Computed values

GaYSb₂ (P3m1, no. 156) by PET-MAD-S 1.6+D3(BJ) (machine-learned potential) (remark: without LO-TO splitting) → highest-frequency Γ mode without LO–TO splitting 194 1/cm
AuHO2, sheet by PW91 (remark: doubtful) → ionization potential 6.62 eV
GaAlNAs (P3m1), on the lattice of GaAlNP by PBE+SOC → mean density of states in a window of roughly ±0.2 eV centred on E_F 0.086 states/eV per atom
CdSnO3 (C2/m) by GGA-PBEsol → effective mass of electrons 0.17 m₀
ordered SnS₀.₅Se₀.₅ (P2₁/c, no. 14) by rev-vdW-DF2 → configurational energy (Pmn21 ordering taken as zero) 1.337 meV/atom
Ba8Pb2AsP (Amm2) by MACE-MPA-0 (machine-learned potential) (remark: without LO-TO splitting) → highest-frequency Γ mode without LO–TO splitting 131 1/cm
iron dichloride (FeCl₂), two-dimensional (2D) nanosheet, at the lattice parameters of FeBr₂ by HSE03 (remark: doubtful: the run may have ended in a false, metastable or unconverged electronic or spin state) → theoretical energy gap 0.00 eV
KLaBiTaO₆ (P4mm, no. 99) by MACE-MPA-0 (machine-learned potential) → lowest zone-centre optic mode frequency (negative when imaginary) -69.47 1/cm
V2O5, sheet, +2.4% uniaxial strain along a shortest lattice vector by GGA-PBE → EA 6.77 eV
ferrite (elemental iron), 2 GPa by RPBE → atomic volume 11.6 Å^3/atom [observed: Fe (Im-3m) at ambient pressure: volume 11.77 Å³/atom (300 K, diffraction)]
InBSb₂ (P4̄m2, no. 115), biaxially strained by +2% in the (001) plane by r²SCAN → E_strain 6.186 meV/atom, mean in-plane stress (negative in compression) 1.923 GPa
ZrNbN₂ (P6̄m2, no. 187), +3.6% uniaxial deformation along [112̄0] by DFT-LDA → mean density of states in a window of roughly ±0.2 eV centred on E_F 0.431 states/eV per atom, Fermi velocity averaged over the Fermi surface 4.156 10⁵ m/s